Calculated properties

VS2 [P-3m1], +3.6% biaxial strain in the (0001) plane by LDA (remark: without LO-TO splitting) -> highest zone-center phonon frequency 412 cm⁻¹ [experiment: unstrained VS2 (P-3m1): highest zone-centre phonon 390 cm⁻¹ (powder, 5 K, far-infrared absorption in a CsI pellet)]
B2 ZrRu by r2SCAN (remark: without LO-TO splitting) -> highest zone-center phonon frequency 189 cm⁻¹
ordered Sc0.5In0.5N [P4/mmm] by PBEsol (remark: without LO-TO splitting) -> highest zone-center phonon frequency 507 cm⁻¹
zinc(II) selenide [P6222] by Stillinger-Weber (force field) (remark: without LO-TO splitting) -> highest zone-center phonon frequency 281 cm⁻¹ [experiment: ZnSe (zincblende, F-43m): highest zone-centre phonon 207 cm⁻¹ (Raman scattering)]
wurtzite mercuric telluride by PBE+D3(BJ) (remark: without LO-TO splitting) -> highest zone-center phonon frequency 136 cm⁻¹ [experiment: HgTe (zinc blende, F-43m): highest zone-centre phonon 116 cm⁻¹ (film, 1.5 K, resonant Raman scattering)]
Ag4Sn [Ccce] by MACE-MPA-0 (machine-learned potential) (remark: without LO-TO splitting) -> highest zone-center phonon frequency 161 cm⁻¹
CaCd2ZnO4 [Amm2] by MACE-MPA-0 (machine-learned potential) (remark: without LO-TO splitting) -> highest zone-center phonon frequency 473 cm⁻¹
IrCo3GeSi3 [R3], under an applied pressure of 1.5 GPa by SevenNet-l3i5 (machine-learned potential) (remark: without LO-TO splitting) -> highest zone-center phonon frequency 402 cm⁻¹
HfTaSi [Pnma] by PET-OMat-S (machine-learned potential) (remark: without LO-TO splitting) -> highest zone-center phonon frequency 390 cm⁻¹
rocksalt vanadium monocarbide [Fm-3m], +2% equibiaxial strain in (001) by PET-OMat-S (machine-learned potential) (remark: without LO-TO splitting) -> highest zone-center phonon frequency 579 cm⁻¹
KTO [Pm-3m], -3% biaxial (001) strain at constant perpendicular cell length by PBEsol (remark: without LO-TO splitting) -> highest zone-center phonon frequency 654 cm⁻¹ [experiment: unstrained KTaO3 (cubic perovskite, Pm-3m): highest zone-centre phonon 838 cm⁻¹ (232 K, infrared reflectance)]
BiSbTe3, ultrathin sheet, biaxially strained in plane by +1.5% by PBEsol (remark: without LO-TO splitting) -> highest zone-center phonon frequency 164 cm⁻¹
Ca4PBiO [I4mm], +0.5% equibiaxial strain in (100) by PBE (remark: without LO-TO splitting) -> highest zone-center phonon frequency 357 cm⁻¹
Li2MgPb [Fm-3m] by PBEsol (remark: without LO-TO splitting) -> highest zone-center phonon frequency 336 cm⁻¹
L12 Ni3Ge [Pm-3m] by PBE (remark: without LO-TO splitting) -> highest zone-center phonon frequency 279 cm⁻¹
indium monoselenide [R3m], +0.75% equibiaxial strain in (0001) by PBE+D3(BJ) (remark: without LO-TO splitting) -> highest zone-center phonon frequency 221 cm⁻¹ [experiment: unstrained InSe (gamma (layered), R3m): highest zone-centre phonon 227 cm⁻¹ (Raman)]
ordered AlP0.25As0.75 [Pmm2], +2% equibiaxial strain in (001) by PBEsol (remark: without LO-TO splitting) -> highest zone-center phonon frequency 403 cm⁻¹
Hf2ZrSSe5 [P3m1], -1.6% equibiaxial strain in (0001) by PBE+D3(BJ) (remark: without LO-TO splitting) -> highest zone-center phonon frequency 323 cm⁻¹
GeSi5 [I-4m2] by PET-OMat-S (machine-learned potential) (remark: without LO-TO splitting) -> highest zone-center phonon frequency 491 cm⁻¹
wurtzite AlAs [P63mc] by PBE (remark: without LO-TO splitting) -> highest zone-center phonon frequency 350 cm⁻¹ [experiment: AlAs (zinc blende, F-43m): highest zone-centre phonon 363 cm⁻¹ (Raman)]
diamond cubic Si [Fd-3m] by PBEsol (remark: without LO-TO splitting) -> highest zone-center phonon frequency 509 cm⁻¹ [experiment: highest zone-centre phonon 520 cm⁻¹ (diamond cubic, single crystal, micro-Raman)]
TaMo [Pm-3m], +0.5% biaxial strain in the (111) plane by SevenNet-l3i5 (machine-learned potential) (remark: without LO-TO splitting) -> highest zone-center phonon frequency 160 cm⁻¹
ordered GaSe0.5S0.5, ultrathin sheet by LDA (remark: without LO-TO splitting) -> highest zone-center phonon frequency 346 cm⁻¹
Cd3S2Te [P3m1], -3% equibiaxial strain in (0001) by Stillinger-Weber (force field) (remark: without LO-TO splitting) -> highest zone-center phonon frequency 376 cm⁻¹